## Be2LiNaN2 in I4/mcm
r2SCAN+rVV10 results
volume: 9.6 Å³ per atom

## CaF2·3H2O in P1
r2SCAN+D3 results
volume: 9.2 Å³ per atom

## CrAlLi2O4 in P2/m
r2SCAN+U results
theoretical least direct gap: 3.94 eV

## HfNa2Cs2Te4 in C222
r2SCAN+rVV10 results
density: 4.35 g/cm³
energy above competing phases: 28 meV/atom
cohesive energy: 3.44 eV/atom

## KCu4Sb2Se2 in P4/mmm
r2SCAN+rVV10 results
net moment: 0.00 μB per atom

## LiF in P-6m2
r2SCAN results
volume: 8.3 Å³ per atom
experiment: LiF (Fm-3m): volume = 8.17 Å³/atom (diffraction)

## K2VO8P2 in P4bm
r2SCAN+U results
energy of formation: -2.57 eV per atom

## CaPdGa2 in Cmcm
r2SCAN results
density: 6.27 g/cm³
cohesive energy: 3.67 eV/atom
states at Fermi level: 0.42 per eV per atom

## NiICl in R3m
r2SCAN+rVV10 results
largest atomic moment: 1.48 μB
magnetisation: 0.00 T
lead of parallel spins over the best other order: -4.7 meV per magnetic atom

## MnLiBO3 in Cc
r2SCAN+U results
net moment: 0.00 μB per atom

## Ba2PbBiO6 in Fm-3m
r2SCAN results
energy of formation: -1.95 eV per atom

## MnTi3O6 in P1, double counting: following, kelvin: 600
PBEsol+DMFT at 600 K, paramagnetic results
gap of the paramagnet by DMFT: 0.7 eV
paramagnet's largest lasting local moment along one axis by DMFT: 4.8 μB
largest instantaneous local moment along one axis by DMFT: 4.83 μB

## kesterite SnZnAg2Te4
r2SCAN+rVV10 results
net moment: 0.00 μB per atom

## PtNiSr3O6 in R-3c
r2SCAN+U results
net moment: 0.00 μB per atom

## ReGaSi in P4/nmm
HSE06 results
theoretical band gap: 0.71 eV

## MgSi(OH)6 in R3
r2SCAN+rVV10 results
volume: 6.9 Å³ per atom

## GaPd3 in Pm-3m
PBE results
net moment: 0.00 μB per atom

## Ba3SbI3 in I4132
r2SCAN+rVV10 results
net moment: 0.00 μB per atom

## dolomite-type MgCdC2O6
r2SCAN results
bulk modulus: 112 GPa

## Mo2Rb3I9 in R3m
r2SCAN+rVV10 results
volume: 39.3 Å³ per atom

## WVNaCl6 in P-31c
r2SCAN+U+rVV10 results
net moment: 0.00 μB per atom

## Be4MgY2S in R-3m
r2SCAN results
volume: 16.0 Å³ per atom

## NbHfLuO6 in Pc
HSE06 results
energy above competing phases: 37 meV/atom

## KLiN2O6 in R-3
r2SCAN+rVV10 results
energy of formation: -1.08 eV per atom

## Y3FePd2Al3 in P-62m
r2SCAN results
net moment: 0.00 μB per atom

## Al3LiSb2Te2 in F-43m
r2SCAN results
net moment: 0.00 μB per atom

## Li5AgNb4O8 in R-3m
r2SCAN results
volume: 10.3 Å³ per atom

## PdNiRbF5 in Amm2
r2SCAN+U results
largest atomic moment: 1.73 μB
magnetisation: 0.00 T
lead of parallel spins over the best other order: -146 meV per magnetic atom

## PbBaO2 in Pmn21
rev-vdW-DF2 results
density: 7.94 g/cm³
energy above competing phases: 74 meV/atom

## Ca2TlN in Cmcm
r2SCAN+rVV10 results
energy of formation: -0.83 eV per atom

## BiKRb2Br6 in I4/m
r2SCAN results
electronic permittivity by r2SCAN: 3.08

## Co5Ni2P in Cmcm
r2SCAN results
energy of formation: -0.09 eV per atom